1. N₅Sc₃Y₂ (No. 139): PBEsol formation enthalpy -2.0 eV per atom
2. Al₂LaO₁₂Y₅ (No. 8): r2SCAN volume 13 Å3/atom
3. Cu₃InO₂ (No. 166), Mn_In, 1/4 substitution: PW91 (remark: doubtful: it includes the strain energy of another functional's geometry) energy of substitution 0.0 eV
4. VCo2Sn (Fm-3m), (110) surface, 6.3 Å film: PBEsol theoretical E_gap 0.0 eV
5. CoNiAl5 (Cm), (010) surface, 4.2 Å film: PBEsol work function Φ 4.3 eV
6. L12 TiPt3 (Pm-3m): PET-OMat-S (machine-learned potential) formation enthalpy -0.9 eV per atom
7. Ti3SeS2 (Cm): PBEsol bulk elastic modulus 147 GPa
8. Te8Se (C2), (100) surface, 11.1 Å film: PBE EA 4.2 eV
9. wurtzite CdSe (P63mc), (11-20) surface, 6.5 Å film: BLYP+D3(BJ) theoretical E_gap 1.8 eV [lab value: bulk CdSe (P63mc): band gap 1.74 eV (300 K)]
10. PtSe₂Te₂Ti, Bi_Te (next to 3 Ti) in a sheet, 1/8 substitution: PBE (remark: doubtful: it includes the strain energy of another functional's geometry) energy of substitution 1.0 eV
11. AlBiGaSb (No. 160): PBE (remark: without LO-TO splitting) highest optical phonon frequency at Γ 295 cm⁻¹
12. CoFe, thin (112̄0)-oriented layer, t ≈ 9 Å, outermost Fe atoms replaced with Mn: r2SCAN+rVV10 (remark: doubtful: the cells may differ in a second way, such as a distortion that only some of them made, so their differences needn't come from the stated change) work function Φ 3.9 eV
13. IrNi2Cu2Al5 (Cm): MACE-MPA-0 (machine-learned potential) volume 14 Å3/atom
14. HfPtS₂Te₂ (No. 6), nanosheet, 1-layer: PBE+D3(BJ) avg. NN distance rNN 2.531 Å, height difference Δz between the highest and lowest atoms 3.333 Å, unit-cell edge length a 3.750 Å, b lattice parameter 6.152 Å
15. Hf₂N₅NbTi₂ (No. 44): LDA DOS within ~0.4 eV of EF 0.424 states/eV per atom
16. BiFS₂Sr, Va_S⁰ (5-fold site) in a sheet, 20-atom supercell: optB86b-vdW theoretical energy of the lowest unoccupied state relative to the highest occupied state 0.000 eV
17. W (Im-3m), (111) surface, 4.6 Å film: LDA work function Φ 4.3 eV [lab value: work function 4.47 eV (bcc, single crystal, (111) face, field emission retarding potential)]
18. GeHfMg₂O₆ (No. 146), Va_Mg⁰ (site 2 of 2), 40-atom cell, chemical potentials of the pure elements: PBEsol formation enthalpy 8.9 eV
19. Al₃As₂Ga₃PSb₃ (No. 157), (101̄0) slab, film thickness 6.3 Å: PBEsol+D3 (remark: doubtful: it includes the strain energy of another functional's geometry) E_surf 0.7 J m-2
20. δ′-Al₃Li (No. 221), (111) slab, film thickness 11.6 Å: PET-MAD-S 1.6 (machine-learned potential) E_surf 0.8 J m-2
21. ordered HfSe₁.₅S₀.₅ (No. 164): r2SCAN+rVV10 bulk elastic modulus 36 GPa
22. RuRhO4 (P21/c), (001) surface, 10.3 Å film: r2SCAN+rVV10 theoretical E_gap 0.0 eV
23. α-PbO2-type germanium dioxide (No. 60), (100) slab, film thickness 8.8 Å: PBE+D3 ionization potential (IP) 8.3 eV
24. NiO (Fm-3m), (001) surface, 6.3 Å film: PBE (remark: not the ground state) avg. NN distance rNN 2.075 Å, height difference between the highest and lowest nuclei in the film 4.230 Å, smallest interatomic separation 2.042 Å
25. indium antimonide (No. 59): LDA volume 26 Å3/atom [lab value: InSb (F-43m): volume 33.98 Å³/atom (diffraction)]
26. CsF₆TiTl (No. 156): PBEsol (remark: doubtful) me* 6.76 m_e
27. rock salt lithium chloride, (110) slab, film thickness 9.0 Å: MS2 (remark: doubtful: it includes the strain energy of another functional's geometry) E_surf 0.4 J m-2
28. As₂CdKY (No. 36): PET-MAD-S 1.6 (machine-learned potential) bulk elastic modulus 47 GPa
29. O₄RuTi (No. 109), (110) slab, film thickness 6.9 Å: PBEsol DOS within ~0.2 eV of EF 0.777 states/eV per atom
30. CNNbTi (No. 187), Mn_Ti (next to 5 N), 11.1% Mn-doped: r2SCAN unit-cell edge length a 3.620 Å, c-axis lattice parameter 12.94 Å, average of the 5 shortest interatomic distances from the doping site 2.149 Å, volumetric strain based on volume per atom 0.168 %
31. GeSiW (No. 107), (100) slab, film thickness 11.4 Å: LDA theoretical E_gap 0.0 eV
32. Mg₂OS (No. 123): PBE volume 14 Å3/atom